DFT results

r²SCAN run on BrCsN3Rb (space group P4/nmm, tetragonal) finished: average volume per atom = 26.7 Å³/atom
r²SCAN run on BBeLiN2 (space group Pc, monoclinic) finished: average volume per atom = 9.1 Å³/atom
r2SCAN+rVV10 run on CaCl2-type Br2Ca finished: average volume per atom = 32.1 Å³/atom; vs measured: volume = 32.74 Å³/atom (diffraction)
r2SCAN+rVV10 run on Nb2BN (space group Cmcm) finished: average volume per atom = 11.0 Å³/atom